Relaxed structures from a DFT study of Na on Pb's site in PbZrO3 (Pbam)

They can include metastable forms and reference structures, such as a clean host or a free molecule. Learned potentials proposed many of the starting structures, and made any amorphous part.

A periodic cell (48 O, 16 Pb and 16 Zr atoms), relaxed in DD-RSH-CAM:
80
Lattice="-5.9157 0 8.2202 5.9157 0 8.2202 0 11.8259 0" pbc="T T T"
O -0.181 8.969 1.847
O 0.193 2.841 1.863
Zr 1.415 4.48 2.072
O 0.014 5.921 2.144
Zr -1.415 7.351 2.073
O 0.035 0.006 2.323
Pb 1.881 7.48 4.035
O -1.282 1.756 4.116
O 1.639 4.12 4.107
O -1.671 7.649 4.111
O 1.324 10.039 4.12
Pb 1.083 1.549 4.158
Pb -1.894 4.422 4.153
Pb -1.071 10.31 4.235
O 0.007 11.81 5.842
O -2.943 5.883 5.863
O 2.969 5.878 5.852
O -2.92 11.786 6.039
O -0.013 5.897 6.08
O 2.968 11.822 6.069
Zr -1.548 1.439 6.173
Zr 4.359 1.451 6.181
Zr 1.407 4.478 6.166
Zr -1.395 7.344 6.179
Zr -4.38 10.405 6.169
Zr 1.577 10.389 6.172
O 0.21 2.801 6.33
O -2.752 3.073 6.342
O 3.16 3.078 6.283
O -3.207 8.687 6.259
O -0.235 9.023 6.298
O 2.756 8.735 6.369
O -1.183 1.269 8.22
O 4.729 1.29 8.22
Pb 1.138 1.684 8.248
Pb -1.846 4.27 8.237
O -4.167 4.619 8.219
O 1.742 4.557 8.216
O 4.145 7.182 8.219
O -1.77 7.257 8.224
O -4.672 10.484 8.221
O 1.196 10.495 8.224
Pb -4.797 1.645 8.263
Pb 4.057 4.352 8.348
Pb -4.11 7.58 8.254
Pb 1.841 7.558 8.255
Pb -1.111 10.229 8.262
Pb 4.807 10.173 8.255
O 0.186 2.828 10.08
O -2.783 3.049 10.062
O 3.142 3.045 10.098
O 2.764 8.735 10.072
O -0.217 9.008 10.123
O -3.185 8.709 10.157
Zr -1.536 1.447 10.292
Zr 4.372 1.434 10.293
Zr 1.398 4.481 10.3
Zr -1.399 7.34 10.284
Zr -4.368 10.409 10.297
Zr 1.574 10.401 10.288
O 0.003 5.913 10.353
O -2.911 11.789 10.387
O 2.984 11.807 10.365
O 3.013 5.832 10.473
O -2.957 5.904 10.583
O 0.004 11.795 10.57
O -1.283 1.754 12.332
O 1.65 4.139 12.334
O -1.661 7.686 12.332
O 1.32 10.016 12.327
Pb -1.079 10.325 12.258
Pb 1.082 1.552 12.423
Pb -1.89 4.406 12.426
Pb 1.858 7.533 12.467
O 0.032 0.003 14.069
O 0.005 5.928 14.27
Zr 1.395 4.489 14.395
Zr -1.424 7.367 14.387
O 0.23 2.807 14.527
O -0.192 8.982 14.58

A periodic cell (1 Na, 48 O, 15 Pb and 16 Zr atoms, charge +1), relaxed in HSE06:
80
Lattice="-5.9157 0 8.2202 5.9157 0 8.2202 0 11.8259 0" pbc="T T T"
O -0.323 3.401 1.418
O -0.241 9.032 1.776
Zr 1.412 4.475 2.068
Zr -1.414 7.366 2.071
O 0.156 0.216 2.313
O 0.224 6.144 2.256
Pb 1.756 7.426 3.948
O -1.445 1.823 4.068
O 1.623 3.966 4.089
O -1.652 7.633 4.061
O 1.314 10.066 4.105
Pb -1.805 4.399 4.215
Pb -1.092 10.322 4.24
Na 1.183 1.441 4.285
O 2.901 5.923 5.686
O -2.967 5.91 5.823
O -0.087 11.729 5.892
O -3.032 0.061 6.021
O -0.032 5.844 6.032
O 2.849 0.151 6.052
Zr -1.486 1.465 6.119
Zr 1.411 4.453 6.125
Zr -4.404 10.365 6.144
Zr 4.39 1.48 6.193
Zr -1.414 7.356 6.17
O -3.143 8.728 6.234
Zr 1.576 10.393 6.159
O -0.151 8.96 6.277
O 0.25 2.784 6.393
O -2.716 3.13 6.379
O 2.861 8.766 6.523
O 3.402 3.304 6.702
O 4.782 1.09 8.199
O -1.24 1.161 8.222
Pb -4.702 1.463 8.169
Pb -1.807 4.323 8.225
O -4.148 4.815 8.209
O 1.719 4.788 8.224
O 4.221 6.584 8.18
O -1.763 7.155 8.205
Pb 1.674 7.455 8.171
Pb 4.704 10.295 8.172
Pb -1.181 10.402 8.174
O 1.178 10.591 8.207
O -4.687 10.667 8.196
Pb 1.173 1.548 8.275
Pb -4.187 7.456 8.251
Pb 3.919 4.397 8.562
O 2.927 2.903 9.853
O 2.765 8.63 9.92
O 0.037 2.903 10.037
O -2.982 2.959 9.959
O -3.227 8.682 10.129
O -0.231 9.056 10.08
Zr 4.38 1.393 10.279
Zr -1.579 1.482 10.295
Zr 1.324 4.443 10.332
Zr -1.422 7.405 10.261
Zr 1.561 10.334 10.252
Zr -4.405 10.435 10.276
O 3.05 11.724 10.343
O 3.199 5.6 10.43
O 0.051 5.99 10.415
O -2.819 11.682 10.391
O 0.05 0.019 10.601
O -2.913 5.849 10.609
Pb -1.154 10.391 12.15
O -1.421 1.802 12.349
O 1.671 4.096 12.32
O -1.588 7.707 12.319
O 1.338 9.977 12.299
Pb 1.154 1.475 12.434
Pb -1.813 4.528 12.368
Pb 1.772 7.47 12.516
O -0.046 11.799 14.024
O -0.01 5.88 14.113
Zr -1.444 7.344 14.33
Zr 1.411 4.457 14.403
O 0.304 2.727 14.512
O -0.128 8.887 14.666

A periodic cell (1 Na, 48 O, 15 Pb and 16 Zr atoms, charge -1), relaxed in HSE06:
80
Lattice="-5.9157 0 8.2202 5.9157 0 8.2202 0 11.8259 0" pbc="T T T"
O 0.153 2.844 1.775
O -0.171 8.98 1.809
Zr 1.411 4.423 2.074
Zr -1.405 7.372 2.062
O 0.005 5.905 2.209
O -0.022 11.8 2.386
Na 1.073 1.536 4.103
O -1.443 1.798 4.107
O 1.657 4.021 4.107
Pb -1.848 4.402 4.098
Pb 1.834 7.403 4.107
O -1.639 7.722 4.107
O 1.309 9.996 4.107
Pb -1.106 10.44 4.109
O -2.953 5.905 5.804
O 2.959 5.906 5.788
O -0.021 11.802 5.829
O -2.958 -0.001 6.043
O 0.012 5.911 6.006
O 2.966 11.824 6.004
Zr -1.51 1.46 6.131
Zr 1.41 4.423 6.139
Zr 1.538 10.397 6.143
Zr 4.365 1.457 6.156
Zr -1.404 7.371 6.153
Zr -4.364 10.366 6.161
O 0.148 2.848 6.44
O -2.781 3.086 6.409
O 3.139 3.082 6.407
O -3.144 8.731 6.386
O 2.765 8.738 6.377
O -0.174 8.982 6.404
O -1.185 1.153 8.232
O 4.728 1.155 8.203
Pb -4.748 1.562 8.209
Pb 1.166 1.56 8.222
Pb -1.787 4.341 8.202
Pb 4.129 4.345 8.23
O -4.155 4.746 8.224
O 1.763 4.744 8.211
O -1.77 7.089 8.218
O 4.146 7.086 8.216
Pb -4.128 7.474 8.239
Pb 1.787 7.475 8.199
Pb -1.163 10.289 8.196
Pb 4.752 10.287 8.239
O -4.722 10.65 8.217
O 1.194 10.652 8.216
O 0.186 2.828 10.047
O -2.775 3.082 10.023
O 3.143 3.094 10.034
O 2.777 8.736 10.043
O -3.149 8.74 10.059
O -0.184 9.003 10.05
Zr -1.55 1.457 10.279
Zr 4.408 1.459 10.302
Zr 1.415 4.457 10.265
Zr -1.415 7.378 10.275
Zr -4.378 10.397 10.292
Zr 1.552 10.367 10.273
O 2.955 0.002 10.392
O 0.002 5.919 10.413
O -2.95 11.824 10.431
O 0.006 0.001 10.641
O -2.962 5.91 10.644
O 2.958 5.91 10.631
Pb 1.142 1.472 12.328
O -1.323 1.819 12.327
O 1.64 4.096 12.327
Pb -1.848 4.441 12.328
Pb 1.85 7.383 12.333
O -1.632 7.73 12.328
O 1.331 10.014 12.327
Pb -1.115 10.362 12.327
O 0.007 0.001 14.013
O 0.005 5.921 14.241
Zr 1.417 4.457 14.389
Zr -1.415 7.377 14.379
O 0.184 2.829 14.607
O -0.187 9.004 14.603

A periodic cell (1 Na, 48 O, 15 Pb and 16 Zr atoms, atomic moments summing to 0.9 μB), relaxed in HSE06:
80
Lattice="-5.9157 0 8.2202 5.9157 0 8.2202 0 11.8259 0" pbc="T T T"
O 0.147 2.863 1.735
O -0.174 8.99 1.816
Zr 1.408 4.431 2.075
Zr -1.385 7.384 2.075
O 0.033 5.926 2.228
O -0.035 0.011 2.434
Na 1.092 1.569 4.099
O -1.446 2.07 4.111
O 1.661 4.021 4.108
Pb -2.009 4.347 4.079
Pb 1.835 7.407 4.114
O -1.628 7.751 4.111
O 1.307 9.986 4.111
Pb -1.122 10.418 4.124
O -2.837 5.769 5.716
O -0.023 0.019 5.788
O 2.994 5.892 5.795
O 0.057 5.944 6.001
O -2.93 11.816 5.99
O 2.976 11.816 6.01
Zr 1.413 4.428 6.141
Zr -1.378 7.376 6.145
Zr 1.535 10.409 6.133
Zr -1.5 1.472 6.183
Zr 4.36 1.462 6.15
Zr -4.357 10.374 6.168
O -3.19 8.668 6.328
O 3.115 3.065 6.434
O 2.761 8.741 6.36
O -0.187 9.001 6.397
O 0.135 2.873 6.485
O -2.832 3.041 6.471
O -1.198 1.142 8.229
O 4.71 1.144 8.212
Pb -4.723 1.569 8.207
Pb 1.189 1.563 8.226
Pb -1.79 4.35 8.202
Pb 4.128 4.351 8.234
O -4.154 4.791 8.216
O 1.764 4.783 8.223
O -1.781 7.107 8.203
O 4.141 7.104 8.232
Pb 1.776 7.494 8.172
Pb -1.16 10.285 8.236
Pb 4.753 10.277 8.206
O -4.713 10.64 8.22
O 1.201 10.647 8.216
Pb -4.142 7.489 8.273
O 0.164 2.837 10.027
O -2.792 3.074 10.006
O 3.108 3.066 9.997
O -3.147 8.75 10.08
O 2.747 8.689 10.092
O -0.185 9.011 10.053
Zr 1.381 4.44 10.24
Zr -1.56 1.456 10.288
Zr 4.417 1.463 10.253
Zr -1.413 7.38 10.274
Zr -4.386 10.405 10.307
Zr 1.558 10.368 10.273
O -2.958 0.003 10.428
O 0.036 5.941 10.405
O 2.968 0.006 10.451
O 0.015 0.002 10.627
O -2.938 5.902 10.641
O 3.059 5.787 10.714
Pb 1.149 1.422 12.313
O -1.328 1.813 12.329
O 1.639 4.032 12.328
Pb -1.857 4.455 12.318
O -1.604 7.726 12.329
O 1.325 10.003 12.329
Pb -1.126 10.336 12.342
Pb 1.85 7.476 12.354
O 0.025 0.007 14.03
O 0.061 5.958 14.25
Zr 1.39 4.434 14.414
Zr -1.41 7.371 14.384
O 0.151 2.85 14.641
O -0.2 9.023 14.591

A periodic cell (1 Na, 48 O, 15 Pb and 16 Zr atoms, charge +3), relaxed in HSE06 with forces of up to 0.13 eV/Å left:
80
Lattice="-5.9157 0 8.2202 5.9157 0 8.2202 0 11.8259 0" pbc="T T T"
O 0.079 2.988 1.738
O -0.267 9.073 1.842
Zr -1.468 1.533 2.086
Zr 1.478 4.392 2.131
Zr -1.355 7.395 2.105
Zr 1.488 10.425 2.066
O 0.084 0.047 2.555
O 0.467 6.335 2.557
Pb 2.03 7.417 3.737
Pb -1.28 10.4 3.998
O -1.46 2.304 4.099
O 1.716 3.954 4.115
O -1.696 7.785 4.105
O 1.441 9.543 4.122
Na 1.259 1.503 4.256
Pb -2.033 4.405 4.481
O 2.449 6.329 5.569
O -0.454 5.471 5.653
O -0.081 11.748 5.725
O -3.107 5.944 5.776
O -2.997 0.1 5.929
O 2.841 0.077 5.954
Zr 1.369 4.392 6.094
Zr -1.449 7.404 6.114
Zr 1.526 10.337 6.13
Zr -1.432 1.437 6.162
Zr 4.326 1.421 6.164
Zr -4.355 10.405 6.169
O -2.688 3.224 6.328
O 3.208 3.207 6.316
O -3.067 8.762 6.363
O -0.064 8.825 6.445
O 0.249 2.772 6.45
O 2.962 8.944 6.589
Pb 4.698 10.3 8.145
O -1.267 1.194 8.195
O 4.724 1.19 8.237
Pb -4.751 1.597 8.189
Pb -1.763 4.323 8.226
Pb 4.17 4.334 8.244
O 1.781 4.822 8.157
O -1.701 7.074 8.201
Pb -4.131 7.494 8.214
Pb 1.762 7.508 8.183
Pb -1.14 10.26 8.21
O 1.221 10.612 8.2
Pb 1.25 1.546 8.299
O -4.214 4.764 8.251
O 4.156 7.009 8.274
O -4.631 10.602 8.255
O 2.974 2.874 9.842
O 0.108 2.927 10.017
O -2.827 3.054 10.047
O -3.235 8.59 10.138
O 2.727 8.615 10.138
O -0.21 9.058 10.101
Zr -1.259 7.304 10.217
Zr -1.538 1.427 10.271
Zr 1.486 4.362 10.251
Zr 1.59 10.403 10.266
O 0.28 6.035 10.391
O 0.075 0.043 10.545
O -2.855 11.699 10.482
O 3.121 11.738 10.497
O -2.795 5.87 10.672
O 3.471 5.483 10.844
Pb -1.156 10.349 12.187
O -1.342 1.791 12.331
Pb 1.779 7.569 12.305
O -1.637 7.779 12.306
O 1.374 10.033 12.327
O 1.647 4.056 12.35
Pb -1.769 4.255 12.374
Pb 1.184 1.497 12.471
O -0.034 11.791 14.122
O -0.27 5.795 14.266
Zr -1.466 7.479 14.395
Zr 1.275 4.529 14.457
O 0.223 2.776 14.566
O -0.083 8.9 14.622

A periodic cell (1 Na, 48 O, 15 Pb and 16 Zr atoms, charge +2, atomic moments summing to 0.9 μB), relaxed in HSE06 with forces of up to 0.11 eV/Å left:
80
Lattice="-5.9157 0 8.2202 5.9157 0 8.2202 0 11.8259 0" pbc="T T T"
O 0.08 2.966 1.71
O -0.242 9.051 1.834
Zr -1.475 1.526 2.076
Zr 1.45 4.401 2.103
Zr -1.344 7.368 2.084
O 0.332 6.175 2.316
O 0.067 0.075 2.506
Pb 1.947 7.407 3.834
Pb -1.181 10.382 4.011
O -1.444 2.324 4.094
O 1.706 3.981 4.108
O -1.658 7.775 4.093
O 1.361 9.822 4.108
Na 1.237 1.511 4.246
Pb -2.018 4.41 4.478
O -0.414 5.488 5.643
O 2.647 6.159 5.727
O -0.093 11.773 5.747
O -3.076 5.932 5.754
O -3.012 0.109 5.941
O 2.842 0.104 5.994
Zr 1.38 4.38 6.116
Zr -1.452 7.412 6.113
Zr 1.535 10.37 6.125
Zr -1.443 1.44 6.18
Zr 4.345 1.427 6.165
Zr -4.354 10.391 6.165
O -2.671 3.23 6.331
O 3.196 3.184 6.339
O -3.062 8.762 6.359
O -0.066 8.838 6.417
O 0.254 2.755 6.459
O 2.926 8.913 6.506
O -1.259 1.188 8.202
O 4.725 1.177 8.234
Pb -4.741 1.571 8.214
Pb 4.155 4.341 8.246
O -4.167 4.751 8.232
O 1.75 4.807 8.186
O -1.703 7.079 8.202
Pb 1.769 7.501 8.159
Pb -1.138 10.26 8.225
Pb 4.731 10.286 8.152
O -4.662 10.636 8.236
O 1.21 10.614 8.213
Pb 1.258 1.541 8.296
Pb -1.763 4.337 8.253
O 4.127 7.029 8.268
Pb -4.13 7.48 8.257
O 2.982 2.899 9.837
O 0.116 2.912 10.03
O -2.817 3.045 10.034
O -3.211 8.642 10.142
O 2.7 8.604 10.134
O -0.225 9.062 10.104
Zr -1.299 7.312 10.247
Zr -1.529 1.448 10.282
Zr 1.473 4.37 10.266
Zr -4.4 10.438 10.293
Zr 1.596 10.399 10.269
O 0.251 6.031 10.408
O -2.852 11.725 10.451
O 3.091 11.761 10.488
O 0.071 0.034 10.571
O -2.823 5.868 10.639
O 3.389 5.514 10.867
Pb -1.14 10.33 12.186
O -1.345 1.806 12.337
Pb 1.785 7.543 12.263
O -1.588 7.743 12.319
O 1.352 10.017 12.327
O 1.649 4.034 12.361
Pb -1.811 4.309 12.385
Pb 1.183 1.473 12.46
O -0.035 11.789 14.093
O -0.205 5.814 14.29
Zr -1.454 7.45 14.388
Zr 1.296 4.504 14.451
O 0.225 2.775 14.588
O -0.088 8.919 14.65

A periodic cell (48 O, 16 Pb and 16 Zr atoms), relaxed in DD-RSH-CAM:
80
Lattice="-5.9157 0 8.2202 5.9157 0 8.2202 0 11.8259 0" pbc="T T T"
O 0.209 2.796 1.854
O -0.209 9.03 1.854
Zr 1.406 4.457 2.059
Zr -1.406 7.369 2.059
O 0 5.913 2.153
O 0 0 2.419
Pb 1.095 1.473 4.11
O -1.34 1.78 4.11
O 1.642 4.141 4.11
Pb -1.874 4.426 4.109
Pb 1.874 7.4 4.112
O -1.642 7.685 4.11
O 1.34 10.046 4.11
Pb -1.095 10.352 4.11
O 0 0 5.801
O -2.957 5.912 5.838
O 2.958 5.912 5.838
O -2.958 0 6.047
O 2.957 0 6.047
O 0 5.913 6.067
Zr -1.55 1.458 6.16
Zr 4.365 1.458 6.16
Zr 1.406 4.457 6.161
Zr -1.406 7.369 6.162
Zr -4.366 10.367 6.16
Zr 1.549 10.367 6.16
O 0.209 2.796 6.366
O -2.75 3.116 6.357
O 3.165 3.116 6.357
O -3.167 8.708 6.356
O 2.748 8.708 6.356
O -0.209 9.03 6.366
O -1.17 1.195 8.22
O 4.746 1.195 8.22
Pb -4.766 1.566 8.219
Pb 1.149 1.566 8.219
Pb -1.812 4.361 8.219
Pb 4.104 4.361 8.219
O -4.145 4.71 8.22
O 1.77 4.71 8.22
O -1.77 7.115 8.22
O 4.145 7.115 8.22
Pb -4.104 7.465 8.221
Pb 1.812 7.465 8.222
Pb -1.149 10.26 8.221
Pb 4.766 10.26 8.222
O -4.746 10.631 8.22
O 1.17 10.631 8.22
O 0.209 2.796 10.074
O -2.748 3.118 10.084
O 3.167 3.118 10.084
O -3.165 8.71 10.083
O 2.75 8.71 10.083
O -0.209 9.03 10.074
Zr -1.549 1.458 10.281
Zr 4.366 1.458 10.281
Zr 1.406 4.457 10.279
Zr -1.406 7.369 10.279
Zr -4.366 10.368 10.281
Zr 1.55 10.368 10.281
O -2.957 0 10.393
O 2.958 0 10.393
O 0 5.913 10.373
O 0 0 10.639
O -2.958 5.913 10.602
O 2.957 5.914 10.602
Pb 1.095 1.473 12.331
O -1.34 1.78 12.33
O 1.642 4.141 12.33
Pb -1.874 4.426 12.329
Pb 1.874 7.4 12.332
O -1.642 7.685 12.33
O 1.34 10.046 12.33
Pb -1.095 10.352 12.33
O 0 0 14.021
O 0 5.913 14.288
Zr 1.406 4.457 14.381
Zr -1.406 7.369 14.382
O 0.209 2.796 14.587
O -0.209 9.03 14.586

A periodic cell (1 Na, 48 O, 15 Pb and 16 Zr atoms, charge +1), relaxed in DD-RSH-CAM:
80
Lattice="-5.9157 0 8.2202 5.9157 0 8.2202 0 11.8259 0" pbc="T T T"
O -0.317 3.385 1.407
O -0.23 9.027 1.791
Zr 1.398 4.474 2.054
Zr -1.41 7.367 2.08
O 0.188 6.115 2.207
O 0.132 0.185 2.285
Pb 1.789 7.445 3.937
O -1.429 1.779 4.07
O 1.643 3.97 4.088
O -1.659 7.65 4.068
O 1.314 10.074 4.116
Pb -1.84 4.359 4.219
Na 1.137 1.391 4.288
Pb -1.076 10.314 4.265
O 2.91 5.912 5.691
O -2.952 5.907 5.842
O -0.092 11.719 5.911
O -3.007 0.023 6.044
O 2.841 0.178 6.074
Zr -1.495 1.452 6.115
Zr 1.408 4.462 6.129
O -0.001 5.874 6.056
Zr -4.398 10.376 6.149
Zr 4.383 1.492 6.199
Zr -1.396 7.346 6.179
O -3.171 8.695 6.228
Zr 1.585 10.41 6.168
O -2.705 3.134 6.326
O -0.156 8.96 6.276
O 0.245 2.781 6.383
O 2.858 8.786 6.495
O 3.449 3.332 6.713
Pb -4.74 1.489 8.147
O 4.79 1.148 8.195
O -1.25 1.187 8.223
Pb -1.827 4.287 8.218
O -4.148 4.743 8.2
O 1.737 4.732 8.221
O 4.169 6.63 8.183
O -1.763 7.145 8.207
Pb 1.744 7.463 8.16
Pb 4.749 10.275 8.184
Pb -1.158 10.395 8.18
O -4.682 10.638 8.198
O 1.16 10.613 8.208
Pb 1.141 1.581 8.275
Pb -4.155 7.455 8.274
Pb 3.915 4.396 8.588
O 2.951 2.93 9.896
O 2.776 8.657 9.92
O -2.972 2.96 9.971
O 0.027 2.91 10.054
O -3.216 8.679 10.139
O -0.22 9.051 10.094
Zr 1.573 10.343 10.247
Zr 4.369 1.387 10.278
Zr -1.595 1.473 10.295
Zr 1.311 4.44 10.324
Zr -1.405 7.396 10.256
Zr -4.402 10.432 10.281
O 3.033 11.744 10.316
O 3.199 5.588 10.41
O 0.008 5.944 10.377
O -2.826 11.668 10.388
O 0.024 0 10.594
O -2.948 5.878 10.582
Pb -1.129 10.38 12.129
O -1.409 1.771 12.35
O 1.67 4.138 12.312
Pb -1.859 4.522 12.343
O -1.619 7.678 12.312
O 1.357 10.036 12.298
Pb 1.106 1.492 12.441
Pb 1.806 7.505 12.569
O -0.019 0.001 14.052
O 0.012 5.906 14.155
Zr -1.438 7.341 14.328
Zr 1.41 4.471 14.388
O 0.311 2.742 14.479
O -0.14 8.889 14.651

A periodic cell (1 Na, 48 O, 15 Pb and 16 Zr atoms, charge -1), relaxed in DD-RSH-CAM:
80
Lattice="-5.9157 0 8.2202 5.9157 0 8.2202 0 11.8259 0" pbc="T T T"
O 0.195 2.805 1.818
O -0.207 9.013 1.834
Zr -1.502 1.453 2.086
Zr 1.403 4.433 2.07
Zr -1.407 7.366 2.059
O 0.001 5.908 2.15
O -0.016 11.807 2.383
Na 1.038 1.579 4.105
O -1.443 1.773 4.108
O 1.651 4.114 4.108
Pb -1.881 4.37 4.097
Pb 1.872 7.429 4.107
O -1.646 7.677 4.107
O 1.309 10.04 4.106
Pb -1.082 10.447 4.109
O -2.962 5.91 5.845
O 2.957 5.908 5.829
O -0.017 11.807 5.834
O 2.968 11.823 6.029
Zr -1.505 1.454 6.127
Zr 1.401 4.434 6.145
O 0.002 5.909 6.066
Zr 1.539 10.403 6.141
O -2.951 11.823 6.066
Zr 4.363 1.451 6.156
Zr -1.406 7.365 6.156
Zr -4.357 10.372 6.161
O 2.733 8.707 6.331
O 0.194 2.807 6.398
O -2.747 3.118 6.368
O 3.163 3.11 6.359
O -3.173 8.703 6.351
O -0.207 9.013 6.382
O -1.163 1.194 8.232
O 4.749 1.194 8.203
Pb -4.764 1.572 8.213
Pb 1.15 1.571 8.219
Pb -1.813 4.335 8.202
Pb 4.103 4.34 8.232
O -4.152 4.707 8.222
O 1.766 4.705 8.213
O -1.774 7.12 8.221
O 4.143 7.119 8.213
Pb -4.106 7.47 8.242
Pb 1.81 7.471 8.194
Pb -1.144 10.27 8.194
Pb 4.773 10.268 8.239
O -4.739 10.626 8.217
O 1.176 10.626 8.216
O 0.216 2.793 10.077
O -2.754 3.108 10.07
O 3.175 3.123 10.076
O -3.182 8.707 10.105
O 2.748 8.706 10.075
O -0.212 9.029 10.072
Zr -1.552 1.452 10.278
Zr 1.409 4.462 10.268
Zr -1.41 7.367 10.276
Zr -4.376 10.404 10.292
Zr 1.56 10.371 10.273
O -0.002 5.912 10.371
O -2.946 11.822 10.404
O 2.966 11.822 10.365
O -2.961 5.91 10.603
O 2.954 5.91 10.591
O 0.006 11.823 10.642
Pb 1.111 1.476 12.328
O -1.342 1.779 12.327
O 1.644 4.136 12.327
Pb -1.886 4.421 12.329
Pb 1.883 7.407 12.334
O -1.636 7.682 12.327
O 1.353 10.044 12.326
Pb -1.081 10.345 12.324
O 0.005 11.822 14.012
O -0.001 5.911 14.284
Zr 1.412 4.46 14.386
Zr -1.41 7.367 14.379
O 0.215 2.795 14.58
O -0.213 9.029 14.581

A periodic cell (1 Na, 48 O, 15 Pb and 16 Zr atoms, atomic moments summing to 0.9 μB), relaxed in DD-RSH-CAM with forces of up to 0.12 eV/Å left:
80
Lattice="-5.9157 0 8.2202 5.9157 0 8.2202 0 11.8259 0" pbc="T T T"
O 0.172 2.845 1.776
O -0.206 9.02 1.837
Zr 1.404 4.444 2.067
Zr -1.379 7.375 2.071
O 0.028 5.927 2.152
O -0.026 0.011 2.42
Na 1.052 1.588 4.098
O -1.441 2.011 4.11
O 1.652 4.121 4.108
Pb -2.031 4.318 4.081
Pb 1.875 7.452 4.114
O -1.634 7.689 4.111
O 1.309 10.043 4.109
Pb -1.094 10.421 4.119
O -0.018 0.012 5.801
O -2.835 5.735 5.761
O 2.986 5.909 5.836
O 2.972 0 6.02
O -2.929 11.819 6.012
Zr 4.354 1.467 6.145
Zr 1.408 4.446 6.147
O 0.036 5.93 6.063
Zr -1.372 7.365 6.15
Zr 1.54 10.424 6.134
Zr -1.501 1.464 6.198
Zr -4.347 10.387 6.168
O -3.186 8.674 6.298
O 2.74 8.721 6.319
O -2.839 3.002 6.441
O 3.131 3.097 6.385
O -0.207 9.019 6.381
O 0.153 2.874 6.457
O -1.169 1.189 8.236
O 4.728 1.192 8.205
Pb -4.732 1.599 8.207
Pb 1.179 1.602 8.223
Pb -1.823 4.334 8.187
Pb 4.098 4.343 8.246
O -4.152 4.724 8.208
O 1.768 4.728 8.23
O -1.778 7.123 8.206
O 4.139 7.124 8.23
Pb 1.803 7.514 8.151
Pb -1.132 10.267 8.231
Pb 4.781 10.261 8.205
O -4.723 10.628 8.218
O 1.198 10.63 8.219
Pb -4.111 7.504 8.291
O 3.103 3.051 10.025
O 0.199 2.797 10.063
O -2.774 3.101 10.053
O -3.177 8.722 10.116
O 2.731 8.677 10.135
O -0.207 9.034 10.073
Zr 4.416 1.458 10.239
Zr 1.372 4.44 10.246
Zr -1.562 1.46 10.292
Zr -1.407 7.368 10.275
Zr -4.381 10.42 10.304
Zr 1.565 10.382 10.275
O -2.951 0.002 10.411
O 0.016 5.924 10.367
O 2.979 11.822 10.437
O -2.938 5.911 10.596
O 0.011 11.82 10.636
O 3.075 5.749 10.676
Pb 1.122 1.438 12.321
O -1.348 1.779 12.328
O 1.631 4.101 12.328
Pb -1.886 4.448 12.317
Pb 1.894 7.524 12.348
O -1.621 7.69 12.329
O 1.342 10.033 12.332
Pb -1.099 10.333 12.342
O 0.011 11.817 14.026
O 0.025 5.922 14.289
Zr 1.378 4.43 14.406
Zr -1.404 7.359 14.382
O 0.188 2.8 14.599
O -0.209 9.032 14.579

A periodic cell (1 Na, 48 O, 15 Pb and 16 Zr atoms, charge +3), relaxed in DD-RSH-CAM with forces of up to 0.11 eV/Å left:
80
Lattice="-5.9157 0 8.2202 5.9157 0 8.2202 0 11.8259 0" pbc="T T T"
O 0.103 2.966 1.719
O -0.236 9.064 1.838
Zr -1.474 1.567 2.084
Zr 1.475 4.389 2.116
Zr -1.333 7.394 2.12
O 0.465 6.319 2.534
O 0.08 0.021 2.557
Pb 2.029 7.41 3.73
Pb -1.233 10.434 4.013
O -1.442 2.348 4.09
O 1.683 3.951 4.102
O -1.669 7.736 4.118
O 1.423 9.504 4.132
Na 1.205 1.567 4.245
Pb -2.042 4.424 4.481
O 2.432 6.304 5.537
O -0.463 5.488 5.682
O -0.042 11.789 5.715
O -3.085 5.913 5.797
O -2.95 0.033 5.927
O 2.889 0.011 5.993
Zr 1.337 4.405 6.077
Zr -1.451 7.414 6.129
Zr 1.531 10.325 6.136
Zr -1.438 1.431 6.156
Zr 4.321 1.393 6.166
Zr -4.345 10.408 6.167
O -2.707 3.189 6.294
O 3.18 3.167 6.29
O -3.105 8.707 6.331
O 0.226 2.774 6.428
O -0.099 8.865 6.48
O 2.933 8.894 6.569
O 1.768 4.754 8.145
Pb 4.735 10.264 8.148
O -1.266 1.214 8.19
O 4.723 1.202 8.238
Pb -4.783 1.615 8.18
Pb -1.809 4.304 8.205
Pb 4.111 4.314 8.213
O -4.189 4.722 8.241
O -1.728 7.103 8.211
Pb -4.102 7.498 8.236
Pb 1.805 7.552 8.213
Pb -1.099 10.247 8.245
O -4.631 10.604 8.248
O 1.253 10.615 8.21
Pb 1.214 1.598 8.285
O 4.15 7.067 8.284
O 2.994 2.926 9.864
O 0.118 2.929 10.05
O -2.826 3.045 10.079
O -0.205 9.063 10.112
Zr -1.257 7.302 10.224
O -3.218 8.616 10.166
O 2.752 8.659 10.162
Zr -1.544 1.409 10.266
Zr 1.468 4.379 10.26
Zr -4.417 10.424 10.282
Zr 1.624 10.442 10.275
O 0.267 6.045 10.356
O 0.07 0.026 10.542
O -2.831 11.671 10.453
O 3.121 11.797 10.508
O -2.828 5.894 10.652
O 3.448 5.512 10.863
Pb -1.122 10.32 12.154
O -1.368 1.769 12.327
Pb 1.823 7.609 12.319
O -1.639 7.72 12.308
O 1.389 10.053 12.328
O 1.638 4.113 12.352
Pb -1.817 4.204 12.361
Pb 1.156 1.525 12.498
O 0.007 11.816 14.114
O -0.267 5.79 14.308
Zr 1.257 4.533 14.448
Zr -1.46 7.471 14.389
O 0.215 2.772 14.554
O -0.1 8.898 14.599
